Simulation summary

PBE+D3(BJ) gives zinc-blende AlAs in F-43m (-1% uniaxial strain along [001]) a volume per atom of 22.7 A^3/atom. When unstrained AlAs (F-43m) is measured, the volume is 22.67 Å³/atom (diffraction).

HSE06+D3(BJ) predicts that BeZnSeTe in P3m1, trigonal (-1.5% biaxial strain in the (0001) plane, other dimensions held) has a theoretical E_g of 2.51 eV.

WC predicts that hcp La in P63/mmc, hexagonal (-2.25% biaxial strain in the (10-10) plane, other dimensions held) has a near-Fermi-level density of states (DOS, window half-width ≈ 0.2 eV) of 1.773 states/eV per atom.

r2SCAN meta-GGA gives Mo an electrical resistivity at 300 K of 5.4 uOhm cm. Experimentally, Mo (Im-3m) has a resistivity of 5.2 μΩ cm (bulk).